Ti2Nb3Ta2C7 (Cm) was studied in vdW-DF-cx, where its density of electronic states g(E) within roughly 0.4 eV on either side of the Fermi level equals 0.338 states/eV per atom.
Within r2SCAN+rVV10, substitutional titanium on the scandium site (Ti_Sc) in ScNbAs (P4/nmm, no. 129) (1 of 8 replaced) is found to have a substitution energy of 0.7 eV.
Substitutional zinc on the palladium site (Zn_Pd) (site 1 of 3) in Pd3Al (P4/mbm, no. 127) (1 of 24 replaced) was studied in GGA-PBEsol, where its substitution energy equals -0.5 eV.
Within PET-OMat-S (machine-learned potential), plutonium tribromide (PuBr3) (P63/m, no. 176) is found to have a volume per atom of 31 A^3/atom.
Within DFT-LDA, the (110) face of Sr3CaZn2 (P4mm, no. 99) (slab thickness = 5.4 Å) (remark: doubtful: it includes the strain energy of another functional's geometry) is found to have an E_surf of 0.8 J m⁻².
Within mBEEF, ScTi2Ru3 (P4/mmm, no. 123) is found to have a density of electronic states g(E) within roughly 0.2 eV on either side of the Fermi level of 0.330 states/eV per atom.
Sc2BiSe (R-3m, no. 166) was studied in vdW-DF3-opt1, where its density of electronic states g(E) within roughly 0.2 eV on either side of the Fermi level equals 0.547 states/eV per atom and its average v_F equals 4.165 10⁵ m/s.
Y4BS3 (Cmmm, no. 65) was studied in r2SCAN+SOC, where its E_form equals -1.9 eV atom⁻¹.
Ra2Sn (Fm-3m) was studied in GGA-PBEsol, where its density of electronic states g(E) within roughly 0.4 eV on either side of the Fermi level equals 0.622 states/eV per atom.
Within HSE, a neutral La vacancy (next to 1 La, 12 Ni and 3 Y) in La3YNi8 (Cm) (36-atom cell, from the pure elements) (remark: doubtful: it includes the strain energy of another functional's geometry) is found to have a formation energy of -1.1 eV.
Within HSE, Hf substituting for Zr (next to 5 Rh and 3 Ru) in Zr3RuRh2 (P-3m1) (1 in 18) is found to have a density of electronic states g(E) within roughly 0.4 eV on either side of the Fermi level of 0.697 states/eV per atom.
Within GGA-PBEsol, BaNiGe (P4/nmm, no. 129) is found to have a volume per atom of 27 A^3/atom. In the lab, BaNiGe (Pnma) shows a volume of 25.03 Å³/atom (293 K, diffraction).
Within PET-OMat-S+D3(BJ) (machine-learned potential), Sc4CoSb (C2/c, no. 15) is found to have a G_H of 27.53 GPa, an E_VRH of 72.83 GPa, a ν_VRH of 0.323, a longitudinal wave speed c_L in a polycrystal of 4.677 km/s, a transverse sound velocity v_t of the polycrystalline aggregate of 2.392 km/s and a θ_D^el of 290.4 K.
Within HSE, a (101) film of SrNi4Sn2 (about 8 Å thick, with Pd for the outermost Ni) is found to have a calculated bandgap of 0.0 eV.
The (010) surface of KTlCdSnTe4 (I222) (16.8 Å film) was studied in HSE, where its IP equals 6.0 eV.
A neutral molybdenum vacancy (V_Mo) (site 4 of 4) in TiNbMo6 (Amm2, no. 38) (32-site supercell, all Δμ = 0 relative to the elemental phases) was studied in GGA-PBEsol, where its formation energy equals 3.3 eV.